Simulation summary

Zn2GeTe4 (I-42m, tetragonal)
functional: HSE06
calculated smallest valence-to-conduction band separation at the same k-point: 1.69 eV
calculated E_gap with SO coupling: 0.95 eV

LaGeSe3 (P2_1/c, monoclinic)
functional: HSE06
calculated smallest valence-to-conduction band separation at the same k-point: 2.54 eV

Bi6O8S (C2/m, monoclinic)
functional: HSE06
calculated smallest valence-to-conduction band separation at the same k-point: 1.66 eV
calculated E_gap with SO coupling: 0.86 eV

boron oxide-I
functional: PBE0
calculated smallest valence-to-conduction band separation at the same k-point: 9.43 eV
mass density: 2.43 g/cm3
energy above the lowest-energy combination of other phases: 10 meV/atom
expt.: density = 2.56 g/cm³ (B2O3-I (hexagonal))

chalcopyrite cadmium silicon arsenide
functional: PBEsol
calculated smallest valence-to-conduction band separation at the same k-point: 0.60 eV
expt.: band gap = 1.55 eV

PbSnTe2 (P4/mmm, tetragonal)
functional: HSEsol
calculated smallest valence-to-conduction band separation at the same k-point: 0.17 eV
mass density: 7.47 g/cm3
energy above the lowest-energy combination of other phases: 7 meV/atom

Ag2HgGeSe2S2 (Pc, monoclinic)
functional: HSE06
calculated smallest valence-to-conduction band separation at the same k-point: 1.22 eV

double perovskite Ba2LuNbO6
functional: HSE06
calculated smallest valence-to-conduction band separation at the same k-point: 4.53 eV

La2MgGeO6 (R-3)
functional: HSE06
calculated smallest valence-to-conduction band separation at the same k-point: 6.24 eV
calculated E_gap with SO coupling: 6.10 eV
mass density: 6.69 g/cm3
energy above the lowest-energy combination of other phases: 3 meV/atom

CaB4O7 (calcium tetraborate) (Pmn2_1, orthorhombic)
functional: HSE06
calculated smallest valence-to-conduction band separation at the same k-point: 8.90 eV
mass density: 3.35 g/cm3
energy above the lowest-energy combination of other phases: 18 meV/atom

MgCrVO4 (Imma, orthorhombic)
functional: r2SCAN+U
calculated smallest valence-to-conduction band separation at the same k-point: 1.46 eV

α-bismuth oxide (P2_1/c, monoclinic)
functional: HSE06
calculated smallest valence-to-conduction band separation at the same k-point: 3.58 eV
expt.: Bi2O3 (β, tetragonal, P-421c): band gap = 2.58 eV

Cu2ZnSnSeS3 (P1, triclinic)
functional: HSE06
calculated smallest valence-to-conduction band separation at the same k-point: 1.29 eV
mass density: 4.81 g/cm3
energy above the lowest-energy combination of other phases: 4 meV/atom

K3Cr(O2)4 (potassium tetraperoxochromate(V)) (I-42m, tetragonal)
functional: HSE06
calculated smallest valence-to-conduction band separation at the same k-point: 4.00 eV
mass density: 2.83 g/cm3
energy above the lowest-energy combination of other phases: 201 meV/atom
expt.: density = 2.89 g/cm³ (tetragonal)

Ca3Co2V3O12 (C2/c, monoclinic)
functional: r2SCAN+U
calculated smallest valence-to-conduction band separation at the same k-point: 0.72 eV

Mn(NO3)2 (manganese nitrate) (Pa-3, cubic)
functional: HSE06
calculated smallest valence-to-conduction band separation at the same k-point: 4.32 eV